DFT results

Ca2GeF8 (space group C2/m), on the lattice of Sr2GeF8
functional: evGW0@r2SCAN
computed minimum vertical band gap: 10.36 eV

W2InCuS8 (space group C2/c, No. 15)
functional: hybrid DFT (HSE06)
computed minimum vertical band gap: 1.192 eV

ZrTeBrI (space group R3m, No. 160)
functional: HSE06+D3(BJ)
computed minimum vertical band gap: 1.141 eV
hole conductivity effective mass (directional harmonic mean): 0.697 m0

TiAl2BaO6 (space group R32, No. 155)
functional: GW (G0W0@r2SCAN)
computed minimum vertical band gap: 3.432 eV

Zn2BeMg2Te5 (space group I-4m2, No. 119), uniaxially strained by -1.6% along [110]
functional: hybrid DFT (HSE06)
computed minimum vertical band gap: 2.717 eV
E_strain: 0.915 meV atom⁻¹

Cs4BiAsO5 (space group Cm)
functional: DD-RSH-CAM
computed minimum vertical band gap: 4.957 eV
median optical excitation energy: 11.11 eV

InBrF (space group C2/m, No. 12)
functional: HSE06+D3(BJ)
computed minimum vertical band gap: 3.008 eV

rock-salt YN (space group Fm-3m), -0.8% biaxial strain in the (110) plane
functional: QSGW
computed minimum vertical band gap: 1.764 eV
experimental value: unstrained YN (Fm-3m): smallest direct gap = 1.45 eV (powder, optical absorption edge)

PdCaO3 (space group P6_3/mmc, No. 194)
functional: hybrid DFT (HSE06)
computed minimum vertical band gap: 3.469 eV
hole conductivity effective mass (directional harmonic mean): 2.099 m0

bcc Ar (space group Im-3m)
functional: PBEsol+D3(BJ)
computed minimum vertical band gap: 8.574 eV
experimental value: Ar (solid, Fm-3m): band gap = 13.85 eV (exciton series limit, solidified gas, electron energy loss)

Ge2Sn2TeSSe2 (space group Cm, No. 8), under an applied pressure of 0.5 GPa
functional: TPSS
computed minimum vertical band gap: 0.519 eV

HgZn2Se2Te (space group Cm, No. 8), same cell size and shape as Cd2HgSe2Te
functional: CAM-B3LYP
computed minimum vertical band gap: 2.941 eV